DFT results

Crystal, Symmetry, Case, Theory, Result, experiment
ZnS, P3m1, +2.4% uniaxial strain along [1-100], GGA-PBEsol, "strain energy 3.125 meV/atom; uniaxial stress (+ tensile, − compressive) 2.271 GPa", -
antifluorite Li₂O, -, ε_biax = +1.2% in the (001) plane, PBE0@PBE, theoretical VBM–CBM gap 7.20 eV, unstrained Li2O (Fm-3m): optical gap 6.6 eV (optical absorption)